DFT results

| crystal | symmetry | case | experiment | functional | remark | result |
|---|---|---|---|---|---|---|
| orthorhombic ordered Hf0.5Ti0.5C | Pmmn, No. 59 | (100) surface plane, t_film = 9.5 Å | - | DFT-HSE06 | - | theoretical Eg 0.00 eV |
| beta-Nb2C | P-31m | - | - | SevenNet-0 (machine-learned potential) | - | average volume per atom 14.3 Å^3/atom |
| K2Sb2SeTe3 | P1 | - | - | DFT-r2SCAN | - | theoretical widest band gap in the vicinity of the Fermi level 1.026 eV; theoretical energy gap between occupied and unoccupied states 1.026 eV |
| rhombohedral CsSrBr3 | R3c, No. 161 | (11-20) surface plane, t_film = 4.2 Å | - | MACE-MPA-0 (machine-learned potential) | doubtful | surface formation energy 0.20 J/m2 |
| orthorhombic In2Ga5As6Sb | Imm2, No. 44 | neutral As vacancy (site 6 of 6), 28-atom cell, chemical potentials of the pure elements | - | DFT-HSE06 | doubtful: it includes the strain energy of another functional's geometry | ΔEf 3.15 eV |
| rhombohedral Zr2GaC | R-3m, No. 166 | (11-20) surface plane, t_film = 9.9 Å | - | PET-OMAD-S (machine-learned potential) | - | surface formation energy 2.26 J/m2 |
| trigonal Nb3V4Sn2 | P-3m1, No. 164 | neutral Sn-on-Nb antisite defect (next to 6 Sn and 8 V), 36-atom simulation cell | - | DFT-PBEsol | - | electronic density of states near the Fermi level (within about 0.4 eV) 0.980 states/eV per atom |
| cubic MgNbRuAl | F-43m, No. 216 | (110) surface plane, t_film = 17.7 Å | - | WC | doubtful: it includes the strain energy of another functional's geometry | surface formation energy 2.00 J/m2 |
| trigonal In6GaAlN8 | P3m1, No. 156 | neutral He interstitial, 32-atom simulation cell | - | HSE06@PBE | - | theoretical widest band gap in the vicinity of the Fermi level 1.438 eV; theoretical energy gap between occupied and unoccupied states 1.438 eV |
| tetragonal CaCuAs | I41md, No. 109 | - | - | DFT-PBEsol | without LO-TO splitting | maximum zone-center phonon frequency (no LO-TO splitting) 248 1/cm |
| Mo2SeTe3 | P2/m | sheet, 4 layers | - | DFT-r2SCAN | - | EA 4.17 eV |
| rhombohedral K3Na3Nb8P5O35 | R32, No. 155 | Cl on the O site (site 6 of 7), site fraction 1/35 | - | DFT-PBEsol | - | lattice parameter along the a axis 9.026 Å; lattice constant c 31.06 Å; average distance from the dopant site to its nearest neighbor 2.073 Å; relative change in mean atomic volume 2.577 % |
| M'-YTaO4 | P2/c | Mo substituting for Ta, 1 in 4 | undoped YTaO4 (P2/c): band gap 5.1 eV (powder, absorption edge and luminescence excitation) | r²SCAN+D3(BJ)-ATM | - | theoretical widest band gap in the vicinity of the Fermi level 2.294 eV; theoretical energy gap between occupied and unoccupied states 0.694 eV |
| NbMoSe4 | R3m | neutral Nb interstitial, 24-atom cell, from the pure elements | - | HSE06+D3(BJ) | doubtful: it includes the strain energy of another functional's geometry | ΔEf -0.12 eV |
| hexagonal Ti7BiGa4N4 | P-6m2, No. 187 | dopant pair: middle | - | HSE12s | - | electronic density of states near the Fermi level (within about 0.4 eV) 0.392 states/eV per atom |
| rhombohedral ZrS2 | R-3m, No. 166 | 2D sheet, thickness of 2 layers | - | DFT (LDA) | - | average electron effective mass 0.41 mₑ |
| orthorhombic K2As3 | Fmmm, No. 69 | Rb on the K site (8-fold site), site fraction 1/12 | - | r²SCAN+D3(BJ) | - | substitution energy E_sub 0.03 eV |
| Cs2S | Pnma | - | - | DFT-HSE06 | - | theoretical Eg 3.08 eV |
| Bi2Sb2S3Te3 | - | neutral Te vacancy (6-fold site) in a sheet, 20-atom simulation cell | - | PBEsol+D3(BJ) | - | theoretical widest band gap in the vicinity of the Fermi level 0.578 eV; theoretical energy gap between occupied and unoccupied states 0.049 eV |
| orthorhombic Zr2Ir3PtSi4 | C222, No. 21 | Ti on the Zr site, site fraction 1/6 | - | DFT-r2SCAN | - | electronic density of states near the Fermi level (within about 0.4 eV) 0.379 states/eV per atom |
| tetragonal Sc5SiS4 | I4/m, No. 87 | - | - | MS-B86bl | - | electronic density of states near the Fermi level (within about 0.4 eV) 0.411 states/eV per atom |
| TiCrC2 | P63/mmc | neutral Cr vacancy, 32-atom cell | - | DFT-r2SCAN | - | mean outward NN displacement Δr around the defect -0.243 Å; max. displacement of host atoms 0.359 Å |
| Po2Bi2Se | R-3m | neutral Bi vacancy, 35-atom cell | - | DFT (LDA) | doubtful | net spin magnetic moment per cell 0.423 Bohr magnetons; maximum atom-resolved spin moment 0.095 Bohr magnetons |
| NbNO | I41md | - | - | DFT-r2SCAN | - | lattice parameter along the a axis 3.916 Å; lattice constant c 10.30 Å; density 5.170 g cm⁻³; mean nearest-neighbour distance 1.937 Å; average distance d_avg from Nb to the 5 nearest atoms 1.996 Å |
| tetragonal BSi2P | I-42d, No. 122 | - | - | SevenNet-l3i5 (machine-learned potential) | - | lowest optical-branch frequency at the BZ center (negative for an imaginary mode) 167.8 1/cm |
| TiW | Cmme | (110) surface, 3.9 Å film | - | DFT-r2SCAN | - | mean nearest-neighbour distance 2.502 Å; film thickness measured between the outermost atomic centers 2.287 Å; minimum atomic pair distance r_min 2.388 Å |
| SrSnO3 | Imma | - | - | DFT (LDA) | doubtful: it includes the strain energy of another functional's geometry | formation energy from the elements -2.64 eV atom⁻¹ |
| orthorhombic Ta2NbMoCo2 | Fmm2, No. 42 | - | - | DFT-r2SCAN | - | theoretical Eg 0.00 eV |
| monoclinic LaVOSe2 | C2/m, No. 12 | - | volume 19.20 Å³/atom (293 K, diffraction) | DFT-PBEsol | - | average volume per atom 18.5 Å^3/atom |
| rhombohedral K5AuP2 | R-3m, No. 166 | (11-20) surface plane, t_film = 8.3 Å | - | HISS+SOC | - | EA 2.23 eV |
| orthorhombic AlB7Sb8 | Imm2, No. 44 | - | - | HSEsol | - | directional harmonic mean hole mass ⟨1/mh*⟩⁻¹ 0.254 mₑ |
| orthorhombic Ti6Nb3FeCo2 | Cmmm, No. 65 | - | - | AM05 | doubtful: it includes the strain energy of another functional's geometry | ΔE_mix vs. P4/mmm Ti2NbCo and P4/mmm Ti2NbFe 5.025 meV atom⁻¹ |